Calculated properties

Compound & Space group & Case & Functional & Remark & Result & experiment \\
\hline
orthorhombic perovskite lanthanum gallate & - & under biaxial strain of -0.75% in the (001) plane & HSE06 hybrid DFT & - & computed smallest direct gap 5.537 eV & unstrained LaGaO3 (Pnma): band gap = 4.4 eV \\
ordered In0.5Al0.5Sb & No. 160 & - & DFT-LDA & - & computed smallest direct gap 0.173 eV & - \\
MgZn4S4Se & No. 160 & under biaxial strain of +2% in the (0001) plane & LC-ωPBE & - & computed smallest direct gap 7.551 eV & - \\
Al3GaC2O2 & No. 42 & -1.6% axial strain in the [010] direction & HSE06 hybrid DFT & - & computed smallest direct gap 2.234 eV; E_strained − E_unstrained 2.204 meV/atom; uniaxial tensile stress (negative in compression) -3.900 GPa & - \\
Y3Sc2Al2N7 & No. 139 & - & DFT (PBEsol) & doubtful: the gap is so narrow that the bands may be crossed or inverted & computed smallest direct gap 0.049 eV & - \\
bismuth oxysulfide (Bi2O2S) & No. 58 & +1% axial strain in the [001] direction & DFT-LDA & doubtful & computed smallest direct gap 0.980 eV & - \\
AgZn2InSe4 & No. 121 & under biaxial strain of -4.5% in the (001) plane & DFT (PBEsol) & - & computed smallest direct gap 0.285 eV & - \\
Na2ZnSnS4 & No. 121 & - & vdW-DF3-opt2 & - & computed smallest direct gap 1.295 eV & Na2ZnSnS4 (tetragonal, I-4): band gap = 3.1 eV \\
BaTa2As2O11 & No. 166 & under biaxial strain of -2.4% in the (11-20) plane & GW (G0W0 from HSE06) & - & computed smallest direct gap 5.261 eV & - \\
YAuSe2 & C2/m & - & HSE06 hybrid DFT & - & computed smallest direct gap 3.274 eV; mh* (harmonic average over directions) 0.418 m_e; VRH shear modulus G 10.18 GPa; Young's modulus (Voigt–Reuss–Hill average) 28.58 GPa; νH 0.404; longitudinal wave speed cL in a polycrystal 3.238 km s⁻¹ & - \\
ordered Ga0.75In0.25N & No. 160 & - & HSE06 hybrid DFT & - & computed smallest direct gap 1.718 eV & Ga0.75In0.25N (alloy, wurtzite, P63mc): band gap = 2.71 eV (film, spectroscopic ellipsometry) \\
rock-salt PbSe & Fm-3m & +2.25% shear strain between [110] and [001] & LC-ωPBE & - & computed smallest direct gap 4.264 eV & unstrained PbSe (rocksalt, Fm-3m): smallest direct gap = 0.29 eV (300 K, direct) \\
Cu2Tl2Se3S & No. 5 & at a pressure of 4 GPa & B1WC & doubtful: the k-mesh, or the interpolation on it, may be too coarse & computed smallest direct gap 0.356 eV & - \\
hafnium molybdate (HfMo2O8) & No. 164 & under biaxial strain of -2.4% in the (0001) plane & HSE06+D3 & - & computed smallest direct gap 4.927 eV; E_strained − E_unstrained 8.002 meV/atom; mean in-plane stress σ∥ (positive = tensile) -3.212 GPa & - \\
ScAl2N3 & P-6m2 & -1.5% uniaxial strain along [1-100] & r2SCAN meta-GGA & - & computed smallest direct gap 3.083 eV & - \\
CdHgTeSe & No. 8 & at the lattice parameters of MgHgTeSe & HSE06 hybrid DFT & - & computed smallest direct gap 0.658 eV & - \\